Calculations on Hf2Co2Ir2ZnIn in No. 115 with r2SCAN yield an average volume per atom of 15.5 Å^3/atom.
Calculations on Y2AgZn3Al4 in No. 115 with r2SCAN yield an average volume per atom of 18.6 Å^3/atom.
Calculations on Mg2HfVO6 in P1 with r²SCAN+U yield an average volume per atom of 10.6 Å^3/atom.
Measurements on K2Mo2O7 (P-1) find a volume of 15.79 Å³/atom (diffraction). With r2SCAN, we obtain for K2Mo2O7 in No. 2 an average volume per atom of 16.0 Å^3/atom.